DFT results

At the DFT (LDA) level, CaF2 (space group P42/mnm) shows a volume of 15.2 Å³/atom. As measured, CaF2 (Fm-3m) has a volume of 13.50 Å³/atom (100 K, diffraction).